Calculated properties

hcp Ir (space group P63/mmc)
functional: GFN1-xTB (tight binding)
average volume per atom: 15.4 Å3/atom
experiment: Ir (Fm-3m): volume 14.15 Å³/atom (diffraction)

K2S3 (space group Cmc21)
functional: r2SCAN+D3(BJ)-ATM
average volume per atom: 26.5 Å3/atom
experiment: volume 27.08 Å³/atom (diffraction)

Zn₈S₇Se (space group No. 156)
functional: LDA
average volume per atom: 18.8 Å3/atom

WMo₃S₈ (space group No. 8), -2% [010] uniaxial strain
functional: vdW-DF-cx
average volume per atom: 17.3 Å3/atom

GeSb₂Te₄ (space group No. 119), under an applied pressure of 1.5 GPa
functional: PBEsol
average volume per atom: 29.8 Å3/atom

InScN2 (space group P3m1), -2% uniaxial strain along [1-100]
functional: PBEsol
average volume per atom: 14.7 Å3/atom

HfTiO₄ (space group No. 47), (001) in-plane biaxial strain of +1%
functional: PBEsol
average volume per atom: 11.6 Å3/atom

MoPt2-type VPt₂
functional: MACE-MPA-0 (machine-learned potential)
average volume per atom: 14.7 Å3/atom
experiment: volume 14.39 Å³/atom (diffraction)

TiW₄ (space group No. 69), (001) in-plane biaxial strain of -0.8%
functional: PET-OMat-S (machine-learned potential)
average volume per atom: 16.1 Å3/atom

HfZr₃S₈ (space group No. 121)
functional: PBE
average volume per atom: 21.0 Å3/atom

Mn₃Fe₂Ni₅ (space group No. 123), (001) in-plane biaxial strain of +1.5%
functional: MEAM (force field)
average volume per atom: 11.8 Å3/atom

ZrTiO₄ (space group No. 51), (001) in-plane biaxial strain of -3%
functional: rigid-ion Morse (force field)
average volume per atom: 12.6 Å3/atom

Mn2Cd2Sn (space group P-4)
functional: PBE
average volume per atom: 20.9 Å3/atom

AuIn2Sn2Sb (space group R3m), -1.2% biaxial strain in the (0001) plane
functional: PET-MAD-S 1.6 (machine-learned potential)
average volume per atom: 27.2 Å3/atom

CdZnW₂O₈ (space group No. 3), (010) in-plane biaxial strain of -3%
functional: PBEsol
average volume per atom: 11.5 Å3/atom

Tm₅NiPb₃ (space group No. 193)
functional: PBE
average volume per atom: 26.0 Å3/atom

inverse perovskite La₃InO
functional: r2SCAN+rVV10
average volume per atom: 26.0 Å3/atom

Ge₄Si (space group No. 12), (100) in-plane biaxial strain of +0.8%
functional: GFN1-xTB (tight binding)
average volume per atom: 24.1 Å3/atom

InGa₃O₆ (space group No. 146), -2.25% [0001] uniaxial strain
functional: PBEsol
average volume per atom: 10.3 Å3/atom

SrTiO₃ (space group No. 38), -0.8% [100] uniaxial strain
functional: rigid-ion Morse (force field)
remark: doubtful
average volume per atom: 12.0 Å3/atom
experiment: unstrained SrTiO3 (Pm-3m): volume 11.91 Å³/atom (diffraction)

CoNiO2 (space group R-3m), -1.2% biaxial strain in the (0001) plane
functional: SevenNet-l3i5 (machine-learned potential)
remark: doubtful: it relaxed to a cell whose proportions differ from the given one's by over 8%
average volume per atom: 9.7 Å3/atom

HfNb2N3 (space group I4/mmm)
functional: MACE-MPA-0 (machine-learned potential)
average volume per atom: 11.3 Å3/atom

wurtzite MgS (space group No. 186)
functional: MACE-MPA-0 (machine-learned potential)
average volume per atom: 23.2 Å3/atom
experiment: MgS (Fm-3m): volume 17.61 Å³/atom (diffraction)

CuPt-ordered Ga₂PAs, (0001) in-plane biaxial strain of +1.5%
functional: PBE
average volume per atom: 22.8 Å3/atom

Zn₂HfSnO₆ (space group No. 146), under an applied pressure of 16 GPa
functional: PBEsol
average volume per atom: 10.6 Å3/atom

Ge₂As₂Te₅ (space group No. 164), (0001) in-plane biaxial strain of +0.8%
functional: rev-vdW-DF2
average volume per atom: 27.8 Å3/atom

RuAs₄ (space group No. 14), (100) in-plane biaxial strain of +1%
functional: PET-MAD-S 1.6 (machine-learned potential)
average volume per atom: 19.1 Å3/atom

TiTaAlC (space group No. 187)
functional: PBEsol
average volume per atom: 13.8 Å3/atom

Ba2GaSbO6 (space group P4/mmm)
functional: PBEsol
average volume per atom: 13.2 Å3/atom

Ta₂Nb₂C₂TeS (space group No. 25), +1% [010] uniaxial strain
functional: PET-MAD-S 1.6 (machine-learned potential)
average volume per atom: 14.9 Å3/atom

PbSnTe₂ (space group No. 166)
functional: MACE-MPA-0 (machine-learned potential)
average volume per atom: 34.1 Å3/atom

ScPb₂TaO₆ (space group No. 123), initial structure: P4/mmm
functional: PBEsol
average volume per atom: 13.3 Å3/atom